Computed values

| compound | symmetry | case | method | remark | result | measured |
|---|---|---|---|---|---|---|
| zinc-blende silver(I) chloride | - | - | PBE | doubtful: it includes the strain energy of another functional's geometry | relative energy (rocksalt phase = 0) -28.18 meV atom⁻¹ | - |
| LaPd5 | P6/mmm | - | RPBE | - | density of states N(E) averaged over approximately E_F ± 0.2 eV 0.877 states/eV per atom | - |
| TiPtSe4 | P2/m | - | PBE+D3(BJ) | - | density 7.452 g cm⁻³; average nearest-neighbour interatomic distance 2.539 Å; a 5.658 Å; b-axis lattice constant 3.642 Å; lattice constant c 6.045 Å; cell angle beta (conventional cell) 91.64 degrees | - |
| ordered AlAs0.5Sb0.5 | R3m | - | TPSS | - | harmonic average of the effective mass of holes over crystal directions 0.248 m0 | - |
| Ta3Nb3V2N8 | P3m1 | ε_[11-20] = -1%, uniaxial | r²SCAN | - | lattice constant c 22.60 Å; density 10.47 g cm⁻³; average nearest-neighbour interatomic distance 2.172 Å; shortest Nb nearest-neighbour distance 2.207 Å; first-shell Nb bond distance (max.) 2.227 Å; avg. transverse strain ε_T 0.207 % | - |
| Ga5PAs2Sb2 | Cm | - | MACE-MPA-0 (machine-learned potential) | - | enthalpy of formation -0.27 eV per atom | - |
| CdHg2Te3 | C2 | ε_[100] = +0.75%, uniaxial | PBEsol | - | a 7.850 Å; b-axis lattice constant 4.527 Å; lattice constant c 10.19 Å; density 8.228 g cm⁻³; average nearest-neighbour interatomic distance 2.747 Å; shortest Cd nearest-neighbour distance 2.802 Å | - |
| FeCoNi2 | Pmma | (001) biaxial strain, ε = -0.8% | PBEsol | - | net magnetic moment μ 1.34 μB/atom | - |
| BiMn2VO7 | Cm | (001) biaxial strain, ε = +1% | PBE | - | net magnetic moment μ 0.73 μB/atom | - |
| HgGeN2 | P3m1 | - | PET-MAD-S 1.6 (machine-learned potential) | - | incompressibility 129 GPa | - |
| InPO4 (indium(III) phosphate) | Pnma | +2.4% strain along [010], no Poisson relaxation | r²SCAN | - | E_strain 3.151 meV atom⁻¹; σ (uniaxial, tension positive) 3.948 GPa | - |
| InSe | - | sheet, -0.8% uniaxial strain in its plane, at right angles to a shortest lattice vector | SevenNet-0 (machine-learned potential) | - | E_strain 0.241 meV atom⁻¹; σ_2D (uniaxial, tensile positive) -0.267 N/m | - |
| Sb2Te3 (antimony(III) telluride) | - | atomically thin sheet, biaxially strained in plane by -3% | r²SCAN | - | electron affinity (EA) 3.64 eV | - |
| ordered Ga0.5Al0.5Sb | Cm | (001) biaxial strain, ε = +0.8% | LDA | - | a 16.12 Å; b-axis lattice constant 4.335 Å; lattice constant c 10.20 Å; density 4.947 g cm⁻³; average nearest-neighbour interatomic distance 2.636 Å; shortest Sb nearest-neighbour distance 2.624 Å | - |
| LaZn2Pt3 | Cmmm | ε_[010] = +0.8%, uniaxial | PET-OMat-S (machine-learned potential) | - | volume per atom 18.5 Å³/atom | - |
| CuAu-ordered Al0.5Ga0.5As | - | (110) biaxial strain, ε = +3% | PBE | - | out-of-plane strain normal to (110) -2.753 % | - |
| Bi2TeI2 | - | atomically thin sheet | HSE06 | - | calculated VBM–CBM gap 0.00 eV | - |
| BaSrHf2O6 | P4/mmm | at 4.5 GPa | PBEsol | doubtful | harmonic average of the effective mass of holes over crystal directions 1.192 m0 | - |
| Co5Cu | P-6m2 | (0001) biaxial strain, ε = -1.5% | PBE | - | out-of-plane strain normal to (0001) 0.885 % | - |
| SnGeSi2O8 | Cmm2 | - | PBEsol | - | enthalpy of formation -2.13 eV per atom | - |
| ZnP2O6 (zinc metaphosphate) | Cc | - | PET-OMAD-S+D3(BJ) (machine-learned potential) | - | volume per atom 12.9 Å³/atom | volume 13.17 Å³/atom (293 K, diffraction) |
| hcp yttrium | - | ε_[11-20] = +0.75%, uniaxial | LDA | - | lowest zone-center optical phonon frequency (negative if imaginary) 86.74 cm^-1 | - |
| ordered W0.5Mo0.5S2 | - | atomically thin sheet, biaxially strained in plane by +1.5% | GLLB-SC | - | electron effective mass 0.35 m0 | - |
| WMoO4 | P-6m2 | -2% biaxial strain in the (0001) plane | MS2 | - | calculated VBM–CBM gap 0.82 eV | - |
| ordered WSe1.5Te0.5 | P3m1 | ε_[1-100] = +2.4%, uniaxial | rev-vdW-DF2 | - | E_strain 6.152 meV atom⁻¹; σ (uniaxial, tension positive) 3.760 GPa | - |
| RbZn4As3 | P4/mmm | (001) biaxial strain, ε = +1.5% | PET-OMat-S (machine-learned potential) | without LO-TO splitting | highest-frequency Γ mode without LO–TO splitting 205 cm^-1 | - |
| Co4BC | I422 | - | LDA | - | net magnetic moment μ 0.51 μB/atom | - |
| ZrNb3C4 | R-3m | +3% biaxial strain in the (0001) plane | PBE | - | density of states N(E) averaged over approximately E_F ± 0.2 eV 0.361 states/eV per atom; E_strain 34.38 meV atom⁻¹; average in-plane stress (tensile positive) 15.22 GPa | - |
| Ge2BiSb3Te8 | Cm | 4.5 GPa | PBE | - | a 25.96 Å; b-axis lattice constant 4.173 Å; lattice constant c 7.343 Å; density 7.303 g cm⁻³; average nearest-neighbour interatomic distance 2.942 Å; shortest Bi nearest-neighbour distance 3.025 Å | - |
| Ba2NbSnO6 | P4/mmm | - | PBEsol | - | a 4.128 Å; lattice constant c 8.330 Å; density 6.812 g cm⁻³; average nearest-neighbour interatomic distance 2.214 Å | - |
| Ga4P2AsSb | P-42m | - | PBE | - | elastic-constant Debye temperature T_D 337.8 K | - |
| TiMoGe | P3m1 | - | PBEsol | - | calculated VBM–CBM gap 0.00 eV | - |